Simulation summary

## monoclinic Ca₂SnGeSe₄ (No. 10), -2.25% (001) biaxial strain
GGA-PBEsol results
atomic volume: 24 A^3/atom

## triclinic As₄O₂Se₃S (No. 1)
r²SCAN+D3(BJ) results
atomic volume: 22 A^3/atom

## HRhS2 (Pmn21), -2% biaxial strain in the (010) plane
BEEF-vdW results
atomic volume: 17 A^3/atom

## tetragonal V₂CuAl (No. 123)
AM05 results
atomic volume: 13 A^3/atom

## orthorhombic LuSc₂InGaN₅ (No. 44)
SevenNet-0+D3(BJ) (machine-learned potential) results
atomic volume: 12 A^3/atom

## 9R-BaRuO₃, under uniaxial strain of -0.8% in the [0001] direction
SOGGA11 results
atomic volume: 14 A^3/atom
experimental value: unstrained BaRuO3 (R-3m): volume = 13.78 Å³/atom (diffraction)

## LiVSe3 (Cm)
GGA-PBEsol results
remark: doubtful: it relaxed to a cell whose proportions differ from the given one's by over 8%
atomic volume: 24 A^3/atom

## rhombohedral LiFeSn₂O₆ (No. 146)
OFR2 results
remark: not the ground state
atomic volume: 11 A^3/atom

## hexagonal Ti₄In₃ (No. 191)
MACE-MPA-0 (machine-learned potential) results
atomic volume: 19 A^3/atom

## trigonal RbK₂Nb₃O₉ (No. 156)
PET-MAD-S 1.6 (machine-learned potential) results
atomic volume: 13 A^3/atom

## Zr4ZnInN2 (P-6m2)
r²SCAN results
atomic volume: 17 A^3/atom

## monoclinic LuWO₄ (No. 13)
r²SCAN results
atomic volume: 12 A^3/atom

## hexagonal YNi₆P₄ (No. 187)
rVV10 results
atomic volume: 13 A^3/atom

## trigonal Si₂GeSn (No. 156)
GGA-PBEsol results
atomic volume: 24 A^3/atom

## trigonal MgHg₅Se₄Te₂ (No. 157)
PET-OMat-S+D3(BJ) (machine-learned potential) results
atomic volume: 31 A^3/atom

## Cd5STe4 (R3m), +0.8% uniaxial strain along [1-100]
GGA-PBEsol results
atomic volume: 32 A^3/atom

## orthorhombic In₃GaP₄ (No. 38)
SevenNet-l3i5 (machine-learned potential) results
atomic volume: 26 A^3/atom

## tetragonal NaHgPS₄ (No. 82)
PET-MAD-S 1.6+D3(BJ) (machine-learned potential) results
atomic volume: 26 A^3/atom

## orthorhombic CdHg₃ZnSe₅ (No. 44), pressurized to 2 GPa
Stillinger-Weber (force field) results
atomic volume: 26 A^3/atom

## hexagonal Ti₆HfAl (No. 187), +1% (0001) biaxial strain
HSE results
atomic volume: 18 A^3/atom

## Ta3Fe3Ni3AlGa2 (Imm2)
GGA-PBEsol results
atomic volume: 13 A^3/atom

## CaPtAs2O8 (C2/m), +2% biaxial strain in the (001) plane
vdW-DF3-opt1 results
atomic volume: 13 A^3/atom

## rhombohedral Zn₂AlBiO₆ (No. 146), -2% (112̄0) biaxial strain
GGA-PBEsol results
atomic volume: 11 A^3/atom

## L12 VIr₃
HSE results
atomic volume: 14 A^3/atom
experimental value: volume = 13.83 Å³/atom (diffraction)

## rhombohedral Cd₄SSeTe₂ (No. 160)
GGA-PBEsol results
atomic volume: 30 A^3/atom

## ZnAlAsO (Pca21)
GGA-PBEsol results
atomic volume: 16 A^3/atom

## tetragonal Ti₄TaAg₃ (No. 123)
EAM (force field) results
atomic volume: 18 A^3/atom

## rhombohedral In₅NP₄ (No. 160)
GGA-PBEsol results
atomic volume: 23 A^3/atom

## tetragonal SnGeO₄ (No. 119)
PET-OMAD-S (machine-learned potential) results
atomic volume: 12 A^3/atom

## orthorhombic TaMo₂N₃ (No. 38)
HSE12s results
atomic volume: 10 A^3/atom

## trigonal V₅W₄ (No. 164)
AM05 results
atomic volume: 14 A^3/atom

## rhombohedral Ba₂AuP (No. 166)
r²SCAN results
atomic volume: 37 A^3/atom